formula; space group; system; method; remark; result; experiment
monoclinic Ba6Ga2O; P21/c; La_Ba defect (site 1 of 3), 1 of 24 replaced; DFT-r2SCAN; -; substitution energy -0.2 eV; -
monoclinic Mg3Zn3S4Se2; Cm; -; r2SCAN0; -; "calculated widest gap near the Fermi level 4.396 eV; calculated gap between filled and empty levels 4.396 eV"; -
monoclinic VPt2S3Se3; Cm; -; rev-vdW-DF2; -; magnetic moment 0.1 μB/atom; -
trigonal La2GeI2; P-3m1; 2D slab, layer count 3; DFT (LDA); -; electron affinity 4.8 eV; -
tetragonal CsNaTe; P4/nmm; (100) face, 7.9 Å thick film; MVS; -; ionization potential 4.1 eV; -
monoclinic Ag2F5; C2/c; (100) face, 13.5 Å thick film; rev-vdW-DF2; -; work function 7.3 eV; -
trigonal Zr6CO2; P-31m; -; vdW-DF2; -; calculated band gap 0.0 eV; -
SnGeTe2; Fdd2; (100) surface, 19.4 Å film; DFT-HSE06; -; calculated band gap 0.6 eV; -
trigonal KNaGe2As2; P3m1; (11-20) face, 3.8 Å thick film; DFT-HSE06; -; ionization potential 3.5 eV; -
tetragonal Sr2OPo; P4/nmm; neutral V_O defect, 32-atom supercell; optB86b-vdW; doubtful; "net spin moment of the cell 0.237 μB; largest spin moment on one atom 0.011 μB"; -
CaCu2P2; P4/nmm; neutral Cu vacancy (4-fold site), 30-atom cell; DFT-PBEsol; -; density of states within about 0.4 eV of the Fermi level 0.331 states/eV per atom; -
Fe3PtNi8; P2/m; neutral Fe-on-Ni antisite (site 5 of 5), 24-atom cell; DFT-HSE06; -; "density of states within about 0.4 eV of the Fermi level 0.207 states/eV per atom; spin polarisation near the Fermi level -9.33 %; net spin moment of the cell 35.81 μB; largest spin moment on one atom 3.500 μB"; -
orthorhombic CoPt2Cu4; Immm; (100) face, 6.7 Å thick film; r2SCAN+rVV10; -; work function 4.6 eV; -
rhombohedral Sc4Au3Ge; R-3m; neutral V_Sc defect (14-fold site), 32-atom supercell; r2SCAN+SOC; doubtful: the average over energy may be far from the value at the Fermi level itself, and can even change the other way; density of states within about 0.4 eV of the Fermi level 0.600 states/eV per atom; -
monoclinic In2Te4S; C2/m; -; rev-vdW-DF2; doubtful: the cell and its end members may not have kept one structure; energy of mixing from In2Te5 and In2S5 in the C2/m structure 91.81 meV/atom; -
GaS2; P-1; sheet, 1 layer; r2SCAN+D3(BJ); -; formation energy -0.6 eV/atom; -
tetragonal InBN2; I-42d; (110) face, 9.5 Å thick film; DFT-r2SCAN; -; electron affinity 4.0 eV; -
rhombohedral TiIr3O8; R-3; F_O defect (next to 3 Ir), 1 of 16 replaced; optB88-vdW; doubtful: it includes the strain energy of another functional's geometry; substitution energy 0.4 eV; -
trigonal MoZnInF6; P312; -; MACE-MPA-0 (machine-learned potential); without LO-TO splitting; highest zone-center phonon 471 cm-1; -
rhombohedral AgInSe2; R-3m; -; HISS; -; "calculated widest gap near the Fermi level 0.691 eV; calculated gap between filled and empty levels 0.691 eV"; AgInSe2 (I-42d): band gap 1.2 eV (powder, optical band gap)
Hf3Ta2NbC6; P-1; neutral Hf vacancy (site 1 of 2), 24-atom cell; DFT-PBEsol; -; density of states within about 0.4 eV of the Fermi level 0.232 states/eV per atom; -
orthorhombic W3RhB3; Cmcm; C_B defect (next to 2 B), 1 of 18 replaced; DFT-PBEsol; -; density of states within about 0.4 eV of the Fermi level 0.401 states/eV per atom; -
monoclinic Zr2TiRuN4; P21/m; -; SevenNet-0 (machine-learned potential); -; bulk modulus 192 GPa; -
tetragonal MgY2Ga2; P4/mbm; (100) face, 14.6 Å thick film; HISS+SOC; -; work function 3.3 eV; -